Computed values

With PBE, we obtain for In3P2Sb(11-20) (space group P3m1, no. 156) (4.4 Å thick film) a CBM depth below vacuum of 3.62 eV.
With PBE, we obtain for the (010) surface of CdAs (space group Pbca) (11.7 Å film) a theoretical bandgap of 0.48 eV.
Calculations on SiO2(100) (space group P2_1, no. 4) (13.1 Å thick film) with PBEsol yield a surface energy of 1.84 J/m^2. In experiments on SiO2 (amorphous), the mean surface energy is 0.27 J/m² (surface enthalpy).
With PBE+D3(BJ), we obtain for a two-dimensional (2D) nanosheet of LiO4I (space group I4_1/a, no. 88) (2 monolayers) a harmonic average of the effective mass of holes over crystal directions of 2.235 m0.
With r²SCAN, we obtain for BiInAg(010) (space group Imm2, no. 44) (8.4 Å thick film) (remark: doubtful: it includes the strain energy of another functional's geometry) a surface energy of 0.16 J/m^2.
With PBEsol+D3, we obtain for the (111) surface of Cu2O (space group Pn-3m) (7.4 Å film) a CBM depth below vacuum of 4.32 eV. As measured, Cu2O (cuprite, Pn-3m) has an electron affinity of 3.1 eV (300 K, approximate).
With r2SCAN+D3(BJ), we obtain for WSSe (space group P-3m1, no. 164) a harmonic average of the effective mass of holes over crystal directions of 0.748 m0.
Calculations on cubic ZnS(110) (9.5 Å thick film) with r²SCAN yield an E_vac − E_VBM of 6.28 eV. When it is measured, the ionisation energy is 7.5 eV ((110) face, photoemission).
Calculations on cubic AlAs(110) (22.3 Å thick film) with PBE+D4 yield a CBM depth below vacuum of 4.38 eV. When AlAs (zincblende, F-43m) is measured, the electron affinity is 3.5 eV (298 K).
Calculations on MnP-type NiSi(100) (space group Pnma, no. 62) (13.0 Å thick film) with revPBE yield an E_vac − EF of 4.76 eV. As measured, NiSi (Pnma) has a work function of 4.84 eV (approximate value).
With PET-OMAD-S (machine-learned potential), we obtain for Sr4TeSe3 (space group Pm-3m) a modulus of rigidity (Hill average) of 25.85 GPa, a Young's modulus E in the Hill approximation of 65.21 GPa, a highest zone-center phonon frequency of the computed cell of 169.9 1/cm, a ΔE_mix vs. Fm-3m SrTe and Fm-3m SrSe of 30.06 meV atom⁻¹, a polycrystalline Poisson's ratio ν (Hill average) of 0.262 and a speed of sound (longitudinal, polycrystalline) of 4.117 km s⁻¹.
Calculations on a phosphorus-for-selenium substitution in Tl3AsSe3 (space group R3m, no. 160) (substituted fraction x = 1/12) with PBE (remark: doubtful: the moment doesn't fit the electron count, so bands are partly filled on this k-mesh) yield a net magnetic moment of the simulation cell (spin only) of 0.746 Bohr magnetons and a maximum site-projected spin moment of 0.145 Bohr magnetons.
Calculations on a cadmium-for-lithium substitution (site 2 of 6) in Mg2Li3 (space group P3m1, no. 156) (substituted fraction x = 1/24) with PBE+D3(BJ) yield a DOS near EF (about ±0.4 eV) of 0.407 states/eV per atom.
With r²SCAN, we obtain for a strontium-for-barium substitution in cotunnite-type BaH2 (substituted fraction x = 1/8) a substitution energy E_sub of 0.03 eV.
Calculations on the (100) surface of KMgSb (space group P4/nmm) (19.4 Å film) with PBE yield a theoretical bandgap of 1.02 eV.
Calculations on ordered Bi2Te2.5Se0.5 (space group R3m, no. 160) with PET-MAD-S 1.6+D3(BJ) (machine-learned potential) yield a mean atomic volume of 33.9 Å³/atom.
With HSE06, we obtain for ordered Cd0.5Hg0.5S0.5Se0.5(11-20) (space group R3m, no. 160) (6.4 Å thick film) an E_vac − E_VBM of 6.09 eV.
Calculations on the (001) surface of BiS2 (space group C2/m) (13.2 Å film) with PBEsol yield a surface energy of 0.21 J/m^2.
Calculations on the (100) surface of GaAl4Sb5 (space group Imm2) (6.5 Å film) with r²SCAN (remark: doubtful: it includes the strain energy of another functional's geometry) yield a surface energy of 0.67 J/m^2.
With rSCAN, we obtain for a (10-10) film of GaAl5N6 (about 9 Å thick ({11-20} on the underlying hexagonal axes), with Sc for the outermost Al) a CBM depth below vacuum of 1.63 eV.
With r2SCAN0, we obtain for a palladium-for-hafnium substitution in ordered Hf0.5Ti0.5O2 (space group P-42_1m, no. 113) (substituted fraction x = 1/4) a theoretical maximum gap around the Fermi energy of 3.281 eV and a theoretical E_LUMO − E_HOMO of 3.281 eV. Experiment gives Hf0.5Ti0.5O2 (orthorhombic, Pbcn) an optical gap of 3.42 eV (film, annealed, indirect allowed transition, XPS Hf:Ti 0.38:0.62, optical absorption).
With PBEsol+D3(BJ), we obtain for a two-dimensional (2D) nanosheet of ordered Bi3SbSe0.5S5.5 (remark: doubtful) a CBM depth below vacuum of 5.54 eV.
With BLYP, we obtain for Nb2SC(010) (space group Imm2, no. 44) (9.5 Å thick film) (remark: doubtful: it includes the strain energy of another functional's geometry) a surface energy of 1.80 J/m^2.
With PBEsol, we obtain for Nb (space group Im-3m) a DOS near EF (about ±0.2 eV) of 1.475 states/eV per atom and an average band velocity magnitude at EF of 5.752 10⁵ m/s.